{"formula": "SnAs2S4", "sg": "Pnma", "xc": "PET-MAD-S 1.6 (machine-learned potential)", "minimum optical phonon frequency ω_min at the Γ point (imaginary modes negative) [cm-1]": 13.90}
{"formula": "GeBi2Te4", "case": "freestanding sheet, +1% uniaxial strain in its plane, at right angles to a shortest lattice vector", "xc": "PET-OMAD-S (machine-learned potential)", "E_strain [meV atom⁻¹]": 0.356, "2D uniaxial stress σ (positive in tension) [N/m]": 0.507}
{"formula": "Sc4C3N", "sg": "Pm-3m", "xc": "PBEsol", "remark": "without LO-TO splitting", "highest-frequency Γ mode without LO–TO splitting [cm-1]": 494}
{"formula": "SnSSe", "case": "freestanding sheet, +2.4% biaxial strain in its plane", "xc": "SCAN", "remark": "doubtful", "CBM depth below vacuum [eV]": 5.21}
{"formula": "TlGa3AlAs5", "sg": "No. 160", "xc": "HSE06", "calculated E_g (direct) [eV]": 0.282}
{"formula": "LiCrS2", "sg": "No. 12", "xc": "PET-OMat-S (machine-learned potential)", "volume [Å^3/atom]": 15.9, "lab value": "LiCrS2 (P-3m1): volume = 15.57 Å³/atom (diffraction)"}
{"formula": "Mn2Hf2Ti2Si5", "sg": "No. 72", "xc": "PBE", "total magnetic moment per atom [μB per atom]": 0.00}
{"formula": "GaBAsSb", "sg": "No. 160", "xc": "PBE", "remark": "without LO-TO splitting", "highest-frequency Γ mode without LO–TO splitting [cm-1]": 590}